First-principles data

| Compound | Space group | System | Functional | Remark | Result | measured |
|---|---|---|---|---|---|---|
| rock-salt lead selenide | No. 225 | - | PBE | - | volume 30 Å³ per atom | volume = 28.71 Å³/atom (diffraction) |
| SrCa5 | C2/m | (100) surface, 9.7 Å film | r²SCAN | - | work function 3.0 eV | - |
| alpha-O<sub>5</sub>SV | No. 85 | H<sub>i</sub><sup>0</sup>, supercell of 28 atoms | r²SCAN | - | theoretical widest gap near the Fermi level 1.440 eV; theoretical gap between filled and empty levels 0.661 eV | - |
| BeFeNiSi | - | (110) film, about 8 Å thick, with Mg for the outermost Be | PBEsol | - | mean distance to the nearest neighbour 2.298 Å; height between the outermost atoms 7.532 Å; distance from a replaced site to the nearest atom of the rest of the film 2.562 Å | - |
| trigonal BN<sub>2</sub>Sb | No. 164 | V<sub>B</sub><sup>0</sup>, supercell of 32 atoms | rev-vdW-DF2 | - | mean outward shift of the defect site's first shell of neighbours 0.350 Å; largest shift of a host atom 0.395 Å | - |
| orthorhombic ZrSiO<sub>4</sub> (zirconium silicate) | No. 44 | V<sub>Si</sub><sup>0</sup>, 36-atom host supercell, chemical potentials taken from the elemental phases | r²SCAN | doubtful: it includes the strain energy of another functional's geometry | defect formation energy 14.4 eV | - |
| In2Al2P3As | Cmm2 | - | r²SCAN | - | volume 24 Å³ per atom | - |
| monoclinic AlAs<sub>2</sub>Ga<sub>2</sub>InSb<sub>2</sub> | No. 8 | - | r²SCAN | - | density 5.140 g/cm³; mean distance to the nearest neighbour 2.535 Å; lattice constant a 14.10 Å; lattice constant b 4.260 Å; lattice constant c 7.364 Å; β of the conventional cell 99.85 ° | - |
| monoclinic Mo<sub>2</sub>S<sub>2</sub>Se<sub>4</sub>W | No. 8 | sheet, 1 monolayer | PBE+D3(BJ) | - | hole mass (harmonic mean over directions) 0.577 m_e | - |
| wurtzite CdTe | P63mc | (11-20) surface, 9.2 Å film | LDA | - | theoretical smallest direct gap 1.502 eV | CdTe (P63mc): band gap = 1.47 eV (film, UV-Vis absorption) |
| hexagonal GeMnPd (10-10) surface | No. 189 | 16.0 Å thick film | r²SCAN | - | work function 4.4 eV | - |
| tetragonal MgO<sub>2</sub>Zn | No. 123 | - | MACE-MPA-0+D3(BJ) (machine-learned potential) | - | volume 10 Å³ per atom | - |